formula, symmetry, functional, cell volume per atom [Å^3/atom], experimental value
LiBO2, I-42d, DFT-HSE06, 7.1, LiBO2 (P21/c): volume 9.26 Å³/atom (diffraction)
3R-copper scandium oxide, -, r2SCAN+U, 12.8, volume 12.75 Å³/atom (diffraction)
Sc5ZrC4, C2/m, DFT-r2SCAN, 15.7, -
Ca4GdBi3, P-31m, DFT-r2SCAN, 32.1, -
hexagonal Pr2PdAs2, P6_3/mmc, DFT-r2SCAN, 24.5, -
orthorhombic Hf2CuSi4, Cmcm, DFT-r2SCAN, 15.5, -
tetragonal Sc4AgCd3, P4/mmm, DFT-r2SCAN, 21.4, -
V12O29, C2/m, r2SCAN+U, 12.2, -
cristobalite-type boron arsenate, I-4, DFT-r2SCAN, 11.4, volume 11.26 Å³/atom (diffraction)
columbite magnesium niobate, -, DFT-HSE06, 11.3, volume 11.31 Å³/atom (diffraction)
trigonal Ce2Pt6Al, P-3m1, DFT-r2SCAN, 18.5, -
rhombohedral aluminum molybdate, R-3c, DFT-r2SCAN, 16.1, -